Calculated properties

wurtzite InP / PBE / volume 26.4 Å³/atom [measured: InP (F-43m): volume 25.41 Å³/atom (diffraction)]